Computed values

crystal, space group, functional, remark, mean atomic volume [Å³ per atom], expt.
ZrTi2Si2, P4/mbm, PET-OMAD-S (machine-learned potential), -, 15.9, -
TaWO4, Cm, rVV10, -, 12.2, -
CoNi3Cu4, Fmm2, PBEsol, -, 10.9, -
SrEu3Mg4Bi8, Amm2, r²SCAN, -, 31.1, -
CrCo3, Pm-3m, PBEsol, doubtful, 10.3, -
YSc4AlN6, P3m1, PBEsol, doubtful: it relaxed to a cell whose proportions differ from the given one's by over 8%, 11.2, -
Sc2As, P4/nmm, r²SCAN, -, 19.8, -
RbLiBr2, P4/nmm, PBEsol, -, 30.2, RbLiBr2 (Cmcm): volume 31.56 Å³/atom (diffraction)
VPt3, P21/m, r²SCAN, -, 14.6, VPt3 (Pm-3m): volume 14.49 Å³/atom (diffraction)
SrCuGe, I4_1md, PBEsol, -, 22.2, -
BiSbV2O8, Pnc2, MACE-MPA-0 (machine-learned potential), -, 13.8, -
Ba3Sr3Bi2SbCl3, Cm, HISS, -, 38.6, -
TlO4Br, Pnma, PBEsol, -, 17.6, -
Ga2PSb, C2/m, r²SCAN, -, 20.1, -
Ba4Ru4As3P, I4mm, r²SCAN, -, 28.8, -
Rb2MnF5, P4/mmm, LDA+U, not the ground state, 17.0, -
TaNbMoS5Se, P1, r2SCAN+D3(BJ)-ATM, -, 19.5, -
SrRh2Sn2, P4/nmm, PBEsol, -, 21.7, -
Bi3SbSe4Cl4, Cm, r2SCAN+D3(BJ), -, 29.9, -
HfZrMnSi2, C2/m, PET-OMat-S (machine-learned potential), -, 16.1, -
BiO2, C2/c, PBEsol, -, 14.1, volume 13.98 Å³/atom (diffraction)
SrPb3TiVO8, Amm2, r²SCAN, -, 13.9, -
RuCu2Al6, P-3m1, PET-MAD-S 1.6 (machine-learned potential), -, 16.2, -
Fr3CuAg2Sb2, C2/m, HSE06, -, 39.4, -